## diamond (carbon)
HSE06 results
HSE06 conduction-band complexity factor: 8.5
HSE06 conduction-band effective mass in the light-mass direction: 0.38 m_0
me* (HSE06, heaviest direction): 0.38 m_0
HSE06 minimum direct CB1–CB2 splitting near the CBM: 1.71 eV
assured Fermi surface complexity factor for electrons from HSE06: 8.5
assured electron density-of-states effective mass (HSE06): 1.60 m_0

## BiSb3Te6 (space group R-3m)
r2SCAN+D4 results
net magnetic moment μ: 0.00 μB/atom

## TiO2-II (space group Pbcn)
HSE06 results
volume: 10.1 Å^3/atom
experiment: TiO2 (P42/mnm): volume 10.39 Å³/atom (diffraction)

## SrNiO3 (space group Pnma)
r2SCAN+U results
ΔEf: -1.87 eV atom⁻¹

## Sc2HfO5 (space group P-1)
r2SCAN results
lowest optical phonon frequency at Γ: 99 cm^-1
ω_max(Γ) with LO–TO splitting: 753 cm^-1

## HfTaCN (space group P6_3mc)
r2SCAN results
ΔEf: -1.30 eV atom⁻¹

## NaAl7O2N6 (space group P2/m)
r2SCAN results
net magnetic moment μ: 0.00 μB/atom

## HfZr2O6 (space group P4_2/nmc)
r2SCAN results
volume: 11.2 Å^3/atom

## Rh4Zn2SnGe (space group P4/mmm), (113) surface
r2SCAN+rVV10 results
specific surface energy: 1.73 J m-2

## Sc5Hf3N8 (space group R-3m)
r2SCAN results
ΔEf: -2.15 eV atom⁻¹

## Ca3Y3ScAl6Sn3O24 (space group R-3c)
r2SCAN+rVV10 results
volumetric mass density: 4.68 g/cm^3
energy above the convex hull of competing phases: 4 meV per atom
atomisation energy per atom: 6.37 eV atom⁻¹

## Tl2WO6 (space group Pbcn)
r2SCAN results
ΔEf: -1.44 eV atom⁻¹

## chalcopyrite CuBSe2 (space group I-42d), interstitial H
the study of a defect (r2SCAN, against HSE06's band edges) results
formation energy of the defect with the Fermi level at mid-gap, under growth conditions that favour it: 1.40 eV

## β-magnesium chloride (0001)
r2SCAN+rVV10 results
specific surface energy: 0.10 J m-2

## Sr3Nb6F20 (space group P-3c1), neutral Nb vacancy (VNb), Nb-rich conditions
r2SCAN results
E_f: 1.96 eV

## Sc2Zr3C4Cl2 (space group P-3m1)
r2SCAN results
volume: 15.5 Å^3/atom